Calculated properties

Neutral Hg on the Te site (next to 4 Hg) in BeHg3Se2Te2 (No. 25) (calculated in a cell of 32 atoms) was studied in rSCAN, where its computed maximum bandgap in the neighbourhood of the Fermi energy equals 0.632 eV and its computed highest occupied to lowest unoccupied eigenvalue gap equals 0.632 eV.
Within LDA, a substitutional Cu impurity at the Zn site in ordered Cd0.5Zn0.5Te (No. 160) (1/7 substitution) is found to have a computed maximum bandgap in the neighbourhood of the Fermi energy of 0.648 eV and a computed highest occupied to lowest unoccupied eigenvalue gap of 0.000 eV.
A substitutional Cs impurity at the K site in FrK2As (No. 225) (1/16 substitution) was studied in HSE06 (remark: doubtful: the k-mesh, or the interpolation on it, may be too coarse), where its computed maximum bandgap in the neighbourhood of the Fermi energy equals 1.030 eV.
Neutral Si on the Bi site in a sheet of SiBiTe3 (calculated in a cell of 30 atoms) was studied in HSE06+SOC, where its computed maximum bandgap in the neighbourhood of the Fermi energy equals 0.334 eV, its highest spin moment of any atom equals 0.138 μ_B and its largest orbital moment magnitude on any atom equals 0.002 μ_B.
La2MoO6 (I41/acd) was studied in DD-PBE0, where its computed maximum bandgap in the neighbourhood of the Fermi energy equals 4.651 eV and its computed highest occupied to lowest unoccupied eigenvalue gap equals 4.651 eV. As measured, La2MoO6 (I41/acd) has an optical gap of 3.65 eV (at an unstated temperature, by reflection spectroscopy, on a powder).
A substitutional P impurity at the O site (3-fold site) in magnesium orthovanadate (No. 166) (1/32 substitution) was studied in PBEsol0, where its computed maximum bandgap in the neighbourhood of the Fermi energy equals 2.187 eV, its computed highest occupied to lowest unoccupied eigenvalue gap equals 2.187 eV, its net spin magnetic moment per cell equals 1 μ_B and its highest spin moment of any atom equals 0.315 μ_B. Measurements on undoped Mg3V2O8 (Cmce) find an optical gap of 3.85 eV (fundamental absorption boundary, optical absorption).
indium monoantimonide (No. 156) was studied in r2SCANh, where its computed maximum bandgap in the neighbourhood of the Fermi energy equals 0.617 eV and its computed highest occupied to lowest unoccupied eigenvalue gap equals 0.617 eV. When InSb (sphalerite, F-43m) is measured, the band gap is 0.17 eV (300 K, direct).
Al8N7P (No. 8) was studied in DD-r2SCANH, where its computed maximum bandgap in the neighbourhood of the Fermi energy equals 2.131 eV and its computed highest occupied to lowest unoccupied eigenvalue gap equals 2.131 eV.
Within r2SCAN50, neutral Ge on the Sn site (site 5 of 6) in ordered Sn0.6Ge0.2Si0.2 (No. 8) (calculated in a cell of 30 atoms) (remark: doubtful) is found to have a computed maximum bandgap in the neighbourhood of the Fermi energy of 0.903 eV and a computed highest occupied to lowest unoccupied eigenvalue gap of 0.903 eV.
A substitutional As impurity at the S site (next to 1 Mg and 3 Zn) in MgZn2S2Se (No. 8) (1/12 substitution) was studied in GW (G0W0@r2SCAN), where its computed maximum bandgap in the neighbourhood of the Fermi energy equals 1.884 eV and its computed highest occupied to lowest unoccupied eigenvalue gap equals 1.155 eV.
Within HSE06, a substitutional Ge impurity at the Pb site in HPb2PF10 (No. 2) (1/4 substitution) is found to have a computed maximum bandgap in the neighbourhood of the Fermi energy of 6.190 eV and a computed highest occupied to lowest unoccupied eigenvalue gap of 6.190 eV.
Within PBE0, Rh substituting for Cu in SrCu2O2 (I41/amd) (1 in 12) (remark: doubtful) is found to have a computed maximum bandgap in the neighbourhood of the Fermi energy of 1.856 eV, a computed highest occupied to lowest unoccupied eigenvalue gap of 1.856 eV, a net spin magnetic moment per cell of 2 μ_B and a highest spin moment of any atom of 1.102 μ_B. In experiments on SrCu2O2 (I41/amd), the optical gap is 3.34 eV (at an unstated temperature, by spectroscopic ellipsometry, on a polycrystal).
A neutral S-site vacancy (site 1 of 5) in MgHg2Zn2S5 (No. 160) (calculated in a cell of 30 atoms) was studied in HSE06, where its computed maximum bandgap in the neighbourhood of the Fermi energy equals 1.205 eV and its computed highest occupied to lowest unoccupied eigenvalue gap equals 1.205 eV.
Within DD-RSH-CAM, a substitutional Cu impurity at the Ag site in tetragonal silver gallium disulfide (1/8 substitution) is found to have a computed maximum bandgap in the neighbourhood of the Fermi energy of 2.597 eV and a computed highest occupied to lowest unoccupied eigenvalue gap of 2.597 eV. As measured, undoped AgGaS2 (I-42d) has a band gap of 2.7 eV (300 K, thermal gap).
Within HSE06, CdAs2 (I4122) is found to have a computed maximum bandgap in the neighbourhood of the Fermi energy of 0.952 eV and a computed highest occupied to lowest unoccupied eigenvalue gap of 0.952 eV. When it is measured, the band gap is 1.0 eV (approximate value, crystalline).
Within HSE06, a neutral Te vacancy (site 7 of 7) in Pb3CdSn3Te7 (P1) (28-atom cell) is found to have a computed maximum bandgap in the neighbourhood of the Fermi energy of 0.336 eV and a computed highest occupied to lowest unoccupied eigenvalue gap of 0.336 eV.
A substitutional Se impurity at the O site (site 3 of 3) in double perovskite La2ZnPtO6 (1/24 substitution) was studied in r2SCAN+rVV10, where its computed maximum bandgap in the neighbourhood of the Fermi energy equals 1.755 eV and its computed highest occupied to lowest unoccupied eigenvalue gap equals 1.755 eV.
Within DD-r2SCANH, a substitutional In impurity at the Tl site in LiTlZnSe2 (No. 156) (25% In doping) is found to have a computed maximum bandgap in the neighbourhood of the Fermi energy of 1.604 eV and a computed highest occupied to lowest unoccupied eigenvalue gap of 1.604 eV.
Cs3MnI5 (I4/mcm) was studied in HISS, where its computed maximum bandgap in the neighbourhood of the Fermi energy equals 4.799 eV, its computed highest occupied to lowest unoccupied eigenvalue gap equals 4.799 eV and its highest spin moment of any atom equals 4.645 μ_B.
Within B3LYP, a neutral I-site vacancy (site 3 of 4) in tellurium(IV) iodide (No. 2) (calculated in a cell of 30 atoms) (remark: doubtful) is found to have a computed maximum bandgap in the neighbourhood of the Fermi energy of 1.240 eV and a computed highest occupied to lowest unoccupied eigenvalue gap of 1.240 eV.
Within HSE06@PBE, a 2D form of BiSb3SeTe5 is found to have a computed maximum bandgap in the neighbourhood of the Fermi energy of 1.122 eV and a computed highest occupied to lowest unoccupied eigenvalue gap of 1.122 eV.
Within HSE06, neutral Te on the S site in a sheet of In3Ga3STe5 (calculated in a cell of 60 atoms) is found to have a computed maximum bandgap in the neighbourhood of the Fermi energy of 1.914 eV and a computed highest occupied to lowest unoccupied eigenvalue gap of 1.914 eV.
A substitutional O impurity at the N site in ordered Sc0.5In0.5N (No. 115) (1/16 substitution) was studied in r2SCAN+rVV10, where its computed maximum bandgap in the neighbourhood of the Fermi energy equals 1.468 eV and its computed highest occupied to lowest unoccupied eigenvalue gap equals 0.000 eV.
Within HSE06, SrZnSbF (No. 129) is found to have a computed maximum bandgap in the neighbourhood of the Fermi energy of 0.579 eV and a computed highest occupied to lowest unoccupied eigenvalue gap of 0.579 eV.
Within GW (G0W0@r2SCAN), a neutral Li-site vacancy (site 2 of 5) in Li8TeSe3O16 (No. 3) (calculated in a cell of 28 atoms) is found to have a computed maximum bandgap in the neighbourhood of the Fermi energy of 2.334 eV and a computed highest occupied to lowest unoccupied eigenvalue gap of 2.334 eV.
Sn substituting for Ge (site 1 of 3) in SiGe (P-6m2) (1 in 24) was studied in r²SCAN, where its computed maximum bandgap in the neighbourhood of the Fermi energy equals 0.439 eV and its computed highest occupied to lowest unoccupied eigenvalue gap equals 0.439 eV. As measured, Si0.5Ge0.5 (alloy, amorphous) has an optical gap of 1.45 eV (film, hydrogenated a-Si,Ge:H, about 50 at.% Ge, glow discharge, Tauc plot).
A substitutional Co impurity at the Be site in B3 beryllium selenide (1/16 substitution) was studied in GW (G0W0@r2SCAN), where its computed maximum bandgap in the neighbourhood of the Fermi energy equals 3.126 eV and its computed highest occupied to lowest unoccupied eigenvalue gap equals 3.126 eV. When undoped BeSe (F-43m) is measured, the band gap is 4.2 eV.
Within HSE06, a substitutional Pd impurity at the Ag site in silver tetracyanoborate (No. 215) (1/4 substitution) is found to have a computed maximum bandgap in the neighbourhood of the Fermi energy of 3.986 eV, a computed highest occupied to lowest unoccupied eigenvalue gap of 3.986 eV, a net spin magnetic moment per cell of 1 μ_B and a highest spin moment of any atom of 0.804 μ_B.
A substitutional Bi impurity at the Al site in double perovskite strontium aluminum tantalate (1/4 substitution) was studied in HSE06, where its computed maximum bandgap in the neighbourhood of the Fermi energy equals 3.486 eV and its computed highest occupied to lowest unoccupied eigenvalue gap equals 3.486 eV.
Ca substituting for Cd in cinnabar-type CdTe (P3121) (8.33% Ca) was studied in r2SCAN0, where its computed maximum bandgap in the neighbourhood of the Fermi energy equals 2.011 eV and its computed highest occupied to lowest unoccupied eigenvalue gap equals 2.011 eV. In experiments on undoped CdTe (F-43m), the band gap is 1.51 eV (single crystal, 300 K, optical absorption).
MgZn3O4 (Cmmm) was studied in r2SCAN+D4, where its computed maximum bandgap in the neighbourhood of the Fermi energy equals 1.964 eV and its computed highest occupied to lowest unoccupied eigenvalue gap equals 1.964 eV. As measured, MgZn3O4 (alloy, P63mc) has a band gap of 3.83 eV (film, optical absorption).
gamma-tellurium(IV) oxide (No. 19) was studied in r2SCAN0, where its computed maximum bandgap in the neighbourhood of the Fermi energy equals 5.205 eV and its computed highest occupied to lowest unoccupied eigenvalue gap equals 5.205 eV. Experiment gives TeO2 (α, P41212) an optical gap of 3.75 eV.